DFT results

Q: What does DFT (r2SCAN) give for Mg3Au (space group I-4)?
A: The atomic volume is 20.3 Å³/atom.
In experiments on Mg3Au (P-3c1), the volume is 19.96 Å³/atom (diffraction).

Task: estimate the DFT (r2SCAN) result for cubic strontium hafnate.
Answer: atomic volume 13.9 Å³/atom

Task: estimate the hybrid DFT (HSE06) result for CaHf2O3F4 (space group R-3m).
Answer: atomic volume 12.3 Å³/atom

Q: What does DFT (r2SCAN) give for GdRe3B2 (space group P6/mmm)?
A: The atomic volume is 13.9 Å³/atom.

Task: estimate the DFT (r2SCAN) result for CaRhTeO6 (space group P312).
Answer: atomic volume 13.0 Å³/atom

Q: What does DFT (PBE) give for Ge3As4O12 (space group P-43m)?
A: The atomic volume is 25.3 Å³/atom.

Q: What does r2SCAN+rVV10 give for RbTl4Cl5 (space group R-3m)?
A: The atomic volume is 27.7 Å³/atom.

Q: What does DFT (r2SCAN) give for FeAl3O6 (space group Pc)?
A: The atomic volume is 8.9 Å³/atom.